DFT results

Calculations on a gold-for-magnesium substitution (Au_Mg) in Rb2MgMnF6 in No. 225 (1 in 4) with vdW-DF yield a theoretical largest energy gap near the Fermi level of 1.391 eV and a theoretical highest occupied to lowest unoccupied eigenvalue gap of 0.000 eV. Calculations on a germanium-for-antimony substitution (Ge_Sb) in BaSb2B2O7 in No. 155 (1 in 8) with DFT-HSE06 (remark: doubtful) yield a theoretical largest energy gap near the Fermi level of 2.002 eV. Calculations on Li8N2Te in No. 109 with HISS yield a theoretical largest energy gap near the Fermi level of 3.937 eV and a theoretical highest occupied to lowest unoccupied eigenvalue gap of 3.937 eV. Calculations on a hydrogen-for-oxygen substitution (H_O) in SrCa2TeO6 in No. 148 (1 in 18) with DD-r2SCANH (remark: doubtful) yield a theoretical largest energy gap near the Fermi level of 2.966 eV. Calculations on CuSnSbSe3 in No. 11 with DFT-HSE06 yield a theoretical largest energy gap near the Fermi level of 0.817 eV and a theoretical highest occupied to lowest unoccupied eigenvalue gap of 0.817 eV. With DFT-PBEsol, we obtain for KBrF4 in No. 140 a theoretical largest energy gap near the Fermi level of 3.265 eV and a theoretical highest occupied to lowest unoccupied eigenvalue gap of 3.265 eV. With DFT-HSE06, we obtain for a neutral Li interstitial in TiSn3S6Se2 in R-3m (24-atom cell) a theoretical largest energy gap near the Fermi level of 0.953 eV and a theoretical highest occupied to lowest unoccupied eigenvalue gap of 0.000 eV. Calculations on epsilon-FeSi with HISS yield a theoretical largest energy gap near the Fermi level of 1.987 eV and a theoretical highest occupied to lowest unoccupied eigenvalue gap of 1.987 eV. In experiments on FeSi (P213), the band gap is 0.06 eV (B20 cubic chiral, single crystal, electrical resistivity). Calculations on a neutral Se vacancy (site 1 of 2) in RbCrSe2 in R3m (28-atom cell) with DFT-PBEsol yield a theoretical largest energy gap near the Fermi level of 0.453 eV and a theoretical highest occupied to lowest unoccupied eigenvalue gap of 0.000 eV. Calculations on Ba4OBr6 in No. 186 with DFT-HSE06 yield a theoretical largest energy gap near the Fermi level of 5.654 eV and a theoretical highest occupied to lowest unoccupied eigenvalue gap of 5.654 eV. Calculations on Rb6Zr3S2F16 in P1 (middle pair) with DFT-r2SCAN yield a theoretical largest energy gap near the Fermi level of 3.045 eV and a theoretical highest occupied to lowest unoccupied eigenvalue gap of 3.045 eV. Calculations on Lu substituting for La in LaY3O6 in R3 (1 in 4) with DFT-r2SCAN yield a theoretical largest energy gap near the Fermi level of 4.759 eV and a theoretical highest occupied to lowest unoccupied eigenvalue gap of 4.759 eV. Calculations on a titanium-for-yttrium substitution (Ti_Y) in Ba3YSb3 in No. 15 (1 in 4) with HSEsol yield a theoretical largest energy gap near the Fermi level of 0.556 eV, a theoretical highest occupied to lowest unoccupied eigenvalue gap of 0.556 eV, a cell spin magnetic moment of 1 μB and a highest spin moment of any atom of 1.042 μB. With M06-SX, we obtain for P substituting for Te (2-fold site) in Al5Sb3Te3 in Pm (1 in 9) a theoretical largest energy gap near the Fermi level of 1.265 eV, a theoretical highest occupied to lowest unoccupied eigenvalue gap of 1.265 eV, a cell spin magnetic moment of 1 μB and a highest spin moment of any atom of 0.329 μB. With DFT-HSE06, we obtain for a bromine-for-chlorine substitution (Br_Cl) (site 2 of 2) in RbCl in No. 160 (1 in 14) a theoretical largest energy gap near the Fermi level of 5.808 eV and a theoretical highest occupied to lowest unoccupied eigenvalue gap of 5.808 eV. When undoped RbCl (NaCl type, Fm-3m) is measured, the band gap is 8.2 eV. Calculations on the neutral tellurium vacancy (V_Te) (site 6 of 6) in MgCd4HgTe6 in No. 8 (36-atom cell) with vdW-DF yield a theoretical largest energy gap near the Fermi level of 1.194 eV and a theoretical highest occupied to lowest unoccupied eigenvalue gap of 1.194 eV.